DFT results

tetragonal B2La2Pt5 (space group P4/mmm), (1 1 3) surface plane
functional: LDA
surface energy: 1.26 J/m²

monoclinic C6MnTi5 (space group C2/m), (1 3 1) surface plane, slab: large
functional: r²SCAN
H adsorption energy (r2SCAN): -0.50 eV
S adsorption energy (r2SCAN): -1.23 eV
difference in adsorption energies (H minus S) at the r²SCAN level: 0.73 eV

Co3CuAl4 (space group Im-3m)
functional: r²SCAN
remark: the magnetic order is undecided
site magnetic moment (max.): 0.79 μ_B
saturation magnetization: 0.25 T
modulus of the electron spin polarization P(EF): 16 %
energy change from FM to the most stable non-FM ordering: 0.0 meV per magnetic atom

Ca2Ru3O8 (space group R-3m)
functional: r²SCAN
V/N: 12.6 Å³/atom

SrLuMgGa2S6F (space group P312)
functional: r²SCAN+rVV10
V/N: 22.6 Å³/atom

orthorhombic N5TaTi3Y (space group Pmmn)
functional: GGA-PBEsol
net magnetization: 0.00 μB/atom

rhombohedral PtRh2Sn (space group R-3m), (0001) surface plane
functional: r²SCAN
work function φ: 5.12 eV

monoclinic CaMgP4SiSn (space group Pc), (0 1 0) surface plane
functional: r²SCAN
ionization potential: 4.77 eV

monoclinic Bi3InS6 (space group P2_1/m)
functional: r²SCAN+rVV10
E_form: -0.52 eV per atom

monoclinic Ca2HfO6Si (space group P2_1/c)
functional: r²SCAN
G: 116 GPa
Young's modulus E: 293 GPa

monoclinic Bi4Rh3 (space group C2/m), (1 0 -1) surface plane
functional: r²SCAN
work function φ: 4.09 eV

Zn20Ge2Si18AsN39 (space group P1)
functional: r²SCAN
net magnetization: 0.00 μB/atom

monoclinic CoO10P2Ti2 (space group P2_1/c)
functional: r²SCAN+U
theoretical density: 3.60 g/cc
energy above the convex hull of competing phases: -14 meV per atom

tetragonal BFe4Ge2 (space group I4/mcm)
functional: r²SCAN
site magnetic moment (max.): 2.46 μ_B
saturation magnetization: 1.32 T
modulus of the electron spin polarization P(EF): 40 %
energy change from FM to the most stable non-FM ordering: 23 meV per magnetic atom

orthorhombic IInSn2Te2 (space group Cmcm)
functional: r²SCAN+rVV10
E_form: -0.33 eV per atom

monoclinic Cu16Ge6NiZn (space group Pm)
functional: HSE
theoretical density: 8.55 g/cc
energy above the convex hull of competing phases: 23 meV per atom

monoclinic Bi4O15TeW2 (space group C2/c)
functional: r²SCANh
theoretical bandgap: 3.19 eV

Mn2Pd6B (space group Fm-3m), (100) surface
functional: r²SCAN
surface energy: 1.68 J/m²

Cu3Pa7O19 (space group P63/m), (10-11) surface
functional: r²SCAN
remark: may be polar
surface energy: 1.10 J/m²

tetragonal BN4PZn2 (space group I-4)
functional: r²SCAN
bulk elastic modulus: 247 GPa

orthorhombic AlBa3H2NO3 (space group Fmm2)
functional: r²SCAN+rVV10
V/N: 15.4 Å³/atom

hexagonal InS (space group P6_3/mmc)
functional: HSE
theoretical bandgap: 1.69 eV
experiment: InS (orthorhombic, Pnnm): band gap = 2.11 eV (single crystal, 10 K, optical absorption)

cubic Co4Fe3Mn (space group Im-3m)
functional: r²SCAN
E_form: -0.23 eV per atom

orthorhombic Ag2KS4Ta (space group Ama2)
functional: HSE
theoretical Eg (direct): 3.10 eV